DFT results

AM05 run on Ta₅NbC₃ in Cm, #8 (remark: doubtful: it includes the strain energy of another functional's geometry) finished: enthalpy of mixing ΔH_mix from the P3̄1m end members Nb₂C and Ta₂C = -1.309 meV/atom
r2SCAN+D3(BJ) run on 1T-ZrTe2 in P-3m1, +3% uniaxial strain along [1-100] finished: a-axis length = 4.070 Å, c = 6.662 Å, density = 6.129 g cm⁻³, mean nearest-neighbour distance = 2.904 Å, shortest Zr–neighbor distance in the first coordination shell = 2.904 Å, longest Zr–X distance (X = first-shell neighbor) = 2.926 Å [measured: unstrained ZrTe2 (CdI2 type, P-3m1): a = 3.94 Å; unstrained ZrTe2 (P-3m1): density 6.38 g/cm³]
TM run on MnCu₂Al Heusler alloy finished: mean atomic volume = 12 A^3/atom [measured: volume 13.17 Å³/atom (diffraction)]
r2SCAN run on ScRhCu₂ in I4/mmm, #139 finished: calculated energy gap = 0.0 eV
HSE12 run on cubic perovskite SrFeO3 in Pm-3m (remark: without LO-TO splitting) finished: top zone-centre optical mode = 548 1/cm [measured: highest zone-centre phonon 559 cm⁻¹ (cubic perovskite, 300 K, far-infrared ellipsometry)]
r2SCAN+SOC run on TiV₂CN₂ in P3̄m1, #164 finished: mean atomic volume = 9 A^3/atom
PBEsol run on Sr2CuZnO4 in P4/mmm finished: E_form = -1.8 eV per atom
LDA (VWN) run on Pd₂Ni₄ZnCd₅ in I4/mmm, #139, pressure: 6 GPa finished: calculated energy gap = 0.0 eV
r2SCAN run on Mg3BN3 in P4/mmm, +1.6% biaxial strain in the (001) plane, other dimensions held finished: calculated minimum vertical band gap = 0.759 eV
PBEsol+SOC run on SrPtZn in P6₃/mmc, #194, same cell size and shape as BaPtZn (remark: doubtful) finished: electronic density of states near the Fermi level (within about 0.2 eV) = 0.435 states/eV per atom
PBEsol run on Y₃Cu₂Ag in P4/mmm, #123 finished: mean atomic volume = 21 A^3/atom
r2SCAN run on Mg₂TiAl in F222, #22 (remark: doubtful) finished: largest atomic spin magnetic moment = 1.804 Bohr magnetons
PBEsol run on ordered Na₀.₅Li₁.₅Se in P4̄m2, #115, same cell size and shape as NaLi₃S₂ finished: calculated energy gap = 2.9 eV
PBEsol run on Cs4Cd2SnSi in Amm2 (remark: without LO-TO splitting) finished: top zone-centre optical mode = 284 1/cm
r2SCAN run on Ag₃NiCu₂Sn₂ in Amm2, #38 finished: E_form = 0.1 eV per atom
PBEsol run on Ca₂Ge₃O₈ in C2/m, #12 finished: static εr = 11
HSE06 run on TiW₂Al₂ in P4/mbm, #127 finished: calculated energy gap = 0.0 eV
PBEsol run on Zr₃In in Pm3̄n, #223 (remark: without LO-TO splitting) finished: top zone-centre optical mode = 240 1/cm
r2SCAN run on Lu₂CS in P6₃/mmc, #194, same cell size and shape as Sc₂CS (remark: doubtful) finished: bulk resistivity at room temperature = 46 μΩ·cm
BEEF-vdW run on D022 VPt₃ finished: mean atomic volume = 15 A^3/atom [measured: volume 14.36 Å³/atom (diffraction)]
rVV10 run on TiSn3S3Se5 in P3m1, +1.6% uniaxial strain along [1-100], other dimensions held (remark: without LO-TO splitting) finished: top zone-centre optical mode = 300 1/cm
v2-sregTM run on SnGe2C in R3m, -2% biaxial strain in the (0001) plane finished: electronic density of states near the Fermi level (within about 0.2 eV) = 0.078 states/eV per atom
r2SCAN run on Sc₃LaAl₈ in P3m1, #156 finished: density = 3.530 g cm⁻³, mean nearest-neighbour distance = 2.836 Å, a-axis length = 5.415 Å, c = 9.069 Å, ⟨d⟩ from the Sc site to its 16 NNs = 3.222 Å
r2SCAN run on YSc₂AlN₄ in Cmmm, #65, ε_biax = +3.6% in the (010) plane finished: calculated energy gap = 0.7 eV